Computed values

GGA-PBEsol run on trigonal BaTlO₆I in P312 finished: formation energy = -1.20 eV/atom
GGA-PBEsol run on monoclinic strontium metaplumbate in C2/m finished: formation energy = -1.74 eV/atom; vs experiment: SrPbO3 (Pnma): formation enthalpy -949.4 kJ/mol (powder, 298.15 K, isoperibol solution calorimetry in 6M HCl)
SCAN+rVV10 run on orthorhombic Ti₃Ag₅ in Amm2 finished: formation energy = 0.04 eV/atom
PBEsol+D3 run on tetragonal ordered In₀.₅Ga₀.₅S in I4/mcm (remark: doubtful: it includes the strain energy of another functional's geometry) finished: formation energy = -0.67 eV/atom
HSE06 run on hexagonal ReRu₂ in P6₃/mmc (remark: doubtful: it includes the strain energy of another functional's geometry) finished: formation energy = -0.09 eV/atom
LDA run on hexagonal ordered ZnS₀.₅Se₀.₅ in P6₃mc (remark: doubtful: it includes the strain energy of another functional's geometry) finished: formation energy = -0.75 eV/atom
PET-OMAD-S (machine-learned potential) run on trigonal Cd₅HgZn₂Se₈ in P3m1 finished: formation energy = -0.53 eV/atom
r²SCAN run on CaZn4SeTe4 in Imm2 finished: formation energy = -0.78 eV/atom